First-principles data

formula & space group & case & theory & remark & result & observed \\
\hline
monoclinic Cs5SnP3 & P2_1/c, #14 & temperature: 300 & PBEsol & - & κL along the c axis at 300 K from the phonon BTE with PBEsol 0.21 W m⁻¹ K⁻¹ & - \\
hexagonal NaCd12In & P-6, #174 & - & r2SCAN & - & E_form -0.01 eV/atom & - \\
(2 0 -1) triclinic ordered SbBr2.5Cl0.5 surface & P1, #1 & - & r2SCAN+rVV10 & - & γ_surf 0.11 J/m2 & - \\
TlTe & Fm-3m & (311) surface & r2SCAN+rVV10 & - & electron work function 5.13 eV & - \\
tetragonal RbLaIn4I8 & I-4, #82 & - & a fit to the RPA's screening (on r2SCAN's bands) & - & range-separation parameter 1.13 Å⁻¹ & - \\
rhombohedral Nb6C5O2 & R-3m, #166 & - & r2SCAN & - & volume per atom 11.5 Å^3/atom & - \\
trigonal InSn4Sb7 & P3m1, #156 & - & r2SCAN+rVV10 & - & volume per atom 34.5 Å^3/atom & - \\
CaGe3Te4 & R3m & temperature: 600, bands: hse06, carriers: holes, doping: 19 & phonons at Γ and the response to a field (r2SCAN+rVV10) & - & DC dielectric constant specified in the AMSET settings 35.4; effective POP energy 19 meV & - \\
w-indium nitride & - & temperature: 300, grain: 20 & Boltzmann equation in r2SCAN+rVV10 & - & mean ratio of phonon line width to phonon frequency at 300 K (DFT-BTE, r2SCAN) 0.20 %; r2SCAN BTE coherent share of κ_lat at 300 K 0.00 % & - \\
cubic Ba2ScSbO6 & Fm-3m, #225 & - & r2SCAN, quasi-harmonic to first order & - & r²SCAN orientation-averaged coefficient of linear thermal expansion at 300 K 8.7 ppm/°C; r2SCAN average linear TEC in the range 300–1000 K 9.9 ppm/°C; r2SCAN-calculated mean Grüneisen constant at 300 K 1.62; constant-volume thermal pressure coefficient at 300 K from the r2SCAN functional 3.90 MPa/K & - \\
tetragonal ThNi2Si2 & P4/nmm, #129 & - & r2SCAN & - & volume per atom 15.6 Å^3/atom & ThNi2Si2 (I4/mmm): volume 15.87 Å³/atom (diffraction) \\
trigonal ordered W0.5Mo0.5S2 & P-3m1, #164 & temperature: 300 & r2SCAN+rVV10 & - & direction-averaged phonon thermal conductivity of the isotopically pure crystal at 300 K from the Boltzmann transport equation with r2SCAN 138.76 W m⁻¹ K⁻¹; 4-phonon to total scattering rate ratio for heat-carrying modes (phonon BTE, r2SCAN, 300 K) 3.9 %; thermal-conductivity-weighted median phonon mean free path at 300 K from r2SCAN BTE calculations 338.0 nm & - \\
orthorhombic CsRb2VTe4 & Cmc2_1, #36 & - & HSE06 & - & calculated bandgap energy 1.57 eV & - \\
(1 0 1) tetragonal BaPd2O3 surface & I4_1/amd, #141 & - & r2SCAN & may be polar & γ_surf 1.23 J/m2 & - \\
HfTaSb & Pnma & spin-orbit: if heavy & the Boltzmann equation for a metal (r2SCAN, scaled by Ziman's formula, with PBEsol's spin-orbit correction) & - & phonon-limited resistivity at 77 K from the Ziman formula (r2SCAN, including any spin-orbit correction) 13.60 μΩ cm & - \\
monoclinic Nb2S3I4 & C2, #5 & - & r2SCAN+D4 & - & mass density 3.90 g/cc; energy above the lowest-energy combination of other phases 156 meV per atom & - \\
monoclinic K2Ba2TeO6 & C2/c, #15 & - & r2SCAN0 & - & magnetization M 0.00 Bohr magnetons per atom & - \\
Ti2NbC2 & C2/c & - & r2SCAN & - & volume per atom 12.5 Å^3/atom & - \\
trigonal TaW2 & P-3m1, #164 & - & r2SCAN & - & E_form -0.09 eV/atom & - \\
trigonal Ba3Al4O9 & P-31c, #163 & - & r2SCAN & - & volume per atom 17.3 Å^3/atom & - \\
triclinic Ag2InGaTe2Se2 & P1, #1 & - & r2SCAN & - & mass density 5.76 g/cc; energy above the lowest-energy combination of other phases 20 meV per atom; cohesive energy 3.01 eV/atom & - \\
moissanite-6H (silicon carbide) & - & - & r2SCAN & - & mass density 3.22 g/cc; energy above the lowest-energy combination of other phases -300 meV per atom; cohesive energy 6.44 eV/atom & density 3.2 g/cm³ (α (6H)), cohesive energy 1238.6 kJ/mol, or 6.4185 eV per atom (6H, 298 K, enthalpy of atomisation from thermochemical data) \\
(0 0 1) orthorhombic KZnGaAs2 surface & Pnma, #62 & - & r2SCAN+rVV10 & - & γ_surf 0.58 J/m2 & - \\
(0 1 0) monoclinic Cs2RbAsTe3 surface & C2/c, #15 & - & r2SCAN+rVV10 & - & γ_surf 0.25 J/m2 & - \\